Calculated properties

In the lab, unstrained ZnS (F-43m) shows a highest zone-centre phonon of 278 cm⁻¹ (at 16 K, by Raman scattering).
Q: What does PET-OMat-S (machine-learned potential) give for wurtzite zinc(II) sulfide (+0.5% uniaxial strain along [0001]) (remark: without LO-TO splitting)?
A: The highest-frequency Γ mode without LO–TO splitting is 319 cm-1.

Task: estimate the PET-OMat-S (machine-learned potential) result for K2CdCl4 (No. 139) (remark: without LO-TO splitting).
Answer: highest-frequency Γ mode without LO–TO splitting 233 cm-1

Task: estimate the DFT-PBEsol result for tetragonal CsAuCl3 perovskite (No. 139) (remark: without LO-TO splitting).
Answer: highest-frequency Γ mode without LO–TO splitting 335 cm-1

Q: What does CHGNet 0.3.0 (machine-learned potential) give for A15 Nb3Ir (remark: without LO-TO splitting)?
A: The highest-frequency Γ mode without LO–TO splitting is 197 cm-1.